Cs6K3AlSb4 (P63/mmc): calculated and measured properties

### Volume
| source | value | notes |
|---|---|---|
| r2SCAN+rVV10 | 42.5 Å³/atom | calculated |
| measured | 43.50 Å³/atom | diffraction |